monoclinic Cd$_3$Zn$_3$S$_2$Se$_4$ (Cm) was studied in DFT-HSE06, where its average volume per atom equals 25 A^3/atom.
Within rVV10, monoclinic V$_2$SnPt$_2$Se$_{10}$ (Cm) is found to have an average volume per atom of 23 A^3/atom.
rhombohedral Sc$_4$NiPd$_2$Zn (R$\bar{3}$m) was studied in HISS+SOC, where its average volume per atom equals 18 A^3/atom.
Within DFT-HSE06, PdGeS (Pca21) (+0.75% biaxial strain in the (010) plane) is found to have an average volume per atom of 17 A^3/atom.
Within HSE12s, monoclinic MgV$_5$O$_{12}$ (C2) (-1% uniaxial strain along [100]) is found to have an average volume per atom of 13 A^3/atom.
Within DFT-PBEsol, rhombohedral Ag$_3$Mn$_3$VS$_8$ (R$\bar{3}$m) is found to have an average volume per atom of 17 A^3/atom.
Within GFN1-xTB (tight binding), tetragonal Ga$_4$As$_3$Sb (P$\bar{4}$m2) is found to have an average volume per atom of 25 A^3/atom.
Within DFT-PBEsol, orthorhombic NbW$_2$Ge$_2$Si$_4$ (Fmm2) (-2.25% uniaxial strain along [010]) is found to have an average volume per atom of 14 A^3/atom.
Within rev-vdW-DF2, orthorhombic Lu$_2$S$_3$ (Pnma) is found to have an average volume per atom of 20 A^3/atom.
Within DFT-PBEsol, cubic Ba$_2$ScBiO$_6$ (Fm$\bar{3}$m) is found to have an average volume per atom of 15 A^3/atom.
V2Ga (Cmcm) was studied in DFT-PBEsol, where its average volume per atom equals 13 A^3/atom.
Within HSE06+D3, monoclinic C$_2$H$_8$FN$_4$O$_4$P (Cc) (-1.6% uniaxial strain along [001]) is found to have an average volume per atom of 9 A^3/atom. Experimentally, unstrained C2H8FN4O4P (Cc) has a volume of 9.40 Å³/atom (120 K, diffraction).
Within optPBE-vdW, orthorhombic TiRh$_6$Al$_5$ (Cmmm) is found to have an average volume per atom of 14 A^3/atom.
Within GFN1-xTB (tight binding), cubic Nb$_4$GaS$_8$ (F$\bar{4}$3m) (at 4 GPa) is found to have an average volume per atom of 17 A^3/atom. Experiment gives Nb4GaS8 (F-43m) at ambient pressure a volume of 19.14 Å³/atom (293 K, diffraction).
Within PET-OMat-S (machine-learned potential), orthorhombic Cs$_2$LiAgBr$_2$Cl$_2$ (Pmm2) is found to have an average volume per atom of 34 A^3/atom.
Within DFT-PBEsol, tetragonal Mg$_4$GaPb$_5$ (P4/mmm) is found to have an average volume per atom of 25 A^3/atom.